Calculated properties

crystal	symmetry	case	functional	cell volume per atom [Å³/atom]	experiment
Pb6S3SeTe2	C2/m	-	LDA	27.8	-
HfZr2O6	Immm	at 8 GPa	PET-OMat-S (machine-learned potential)	10.7	-
YSc2Ga3N6	C2	+1% biaxial strain parallel to (010)	GGA-PBEsol	11.1	-
WMo6C7	Cm	-1% biaxial strain parallel to (100)	PET-OMat-S (machine-learned potential)	10.3	-
MnNi3N	P4/mmm	-	SevenNet-l3i5 (machine-learned potential)	10.6	-
In3GaP2As2	Amm2	at 2 GPa	CHGNet 0.3.0 (machine-learned potential)	25.3	-
Zn4S3Se	P3m1	at 3 GPa	CHGNet 0.3.0 (machine-learned potential)	20.2	-
PtNiSi2	Pmn2_1	-1.5% strain applied along the [010] axis	CHGNet 0.3.0 (machine-learned potential)	13.8	-
cubic NbN	-	-	SevenNet-l3i5 (machine-learned potential)	11.0	volume = 10.47 Å³/atom (diffraction)
KFe3Al8O17	Cm	-	PBE+U	11.5	-
MoCr2Si6	C222	-	GGA-PBE	12.5	-
Pb2ZrTiO6	Amm2	-	SevenNet-l3i5 (machine-learned potential)	14.5	-